Calculated properties

1. CoGaAl (P42/mmc), +2% uniaxial strain along [001]: HSE06 hybrid DFT calculated band gap 0.00 eV
2. PtAlIn (P4/nmm, no. 129): HSE06 hybrid DFT calculated band gap 0.00 eV
3. ZnN6 (C2, no. 5), -1% biaxial strain in the (001) plane: HSE06 hybrid DFT calculated band gap 5.10 eV
4. Nb5Se4 (I4/m, no. 87), +1% biaxial strain in the (110) plane: HSE06 hybrid DFT calculated band gap 0.00 eV; vs observed: unstrained Nb5Se4 (I4/m): band gap 0 eV (a metal, no gap)
5. C6H8N2S2 (P2_1/c, no. 14), at 4.5 GPa: HSE06+D3(BJ) calculated band gap 1.93 eV
6. CoSb3Se3S5 (Cm, no. 8): rev-vdW-DF2 calculated band gap 0.00 eV
7. Co2VSi2 (I4/mmm, no. 139): WC calculated band gap 0.00 eV
8. RbIBr (Cm, no. 8), on the lattice of CsIBr: HSE06 hybrid DFT calculated band gap 2.09 eV
9. FeCu2Ga3 (P4/mmm, no. 123): HSE06 hybrid DFT calculated band gap 0.00 eV
10. V4CrMn (P4/mmm), +1.2% biaxial strain in the (100) plane: TASK calculated band gap 0.00 eV
11. GdAlH6 (R-3m, no. 166), on the lattice of PrAlH6: sX-LDA calculated band gap 2.35 eV
12. orthorhombic BeSiN2, +0.75% biaxial strain in the (001) plane: rSCAN calculated band gap 5.83 eV
13. CrPd2 (Cmcm, no. 63): SOGGA (remark: not the ground state) calculated band gap 0.00 eV
14. Pt4S5Te3 (Pm), +1.5% shear strain between [100] and [010]: r2SCAN+D3(BJ) calculated band gap 0.00 eV
15. C10H14MgN4O8 (P-1), +1.5% biaxial strain in the (001) plane, other dimensions held: r2SCAN+D3(BJ)-ATM calculated band gap 3.57 eV
16. Sb2SeO6 (Ccce, no. 68): HSE12s calculated band gap 2.60 eV
17. ordered Mg0.5Zn0.5HfPt2 (R-3m, no. 166), -1.2% uniaxial strain along [0001]: r2SCAN meta-GGA calculated band gap 0.00 eV
18. foordite (SnNb2O6), -3.6% uniaxial strain along [100]: HSE06 hybrid DFT calculated band gap 2.47 eV; vs observed: unstrained SnNb2O6 (C2/c): optical gap 2.33 eV (roughly, with about 2.45 eV in most powders from a flux, at an unstated temperature, by diffuse reflectance)
19. RhCuAl4 (C2/m): WC calculated band gap 0.00 eV
20. BaCa2GaO4F (I4/mcm, no. 140), -3% biaxial strain in the (001) plane, other dimensions held: HSE06 hybrid DFT calculated band gap 6.37 eV
21. Zr2Nb2B3 (C2/m, no. 12), on the lattice of Zr2Nb2C3: WC calculated band gap 0.00 eV
22. BaAl2Sn2O8 (P-3, no. 147): r2SCAN meta-GGA calculated band gap 3.34 eV
23. ordered In0.3Ga0.1Al0.6As0.6Sb0.4 (C2, no. 5), -1% uniaxial strain along [100]: HSE06 hybrid DFT calculated band gap 1.36 eV
24. Pt5ZnAl2 (Cmmm, no. 65): HSE06 hybrid DFT calculated band gap 0.00 eV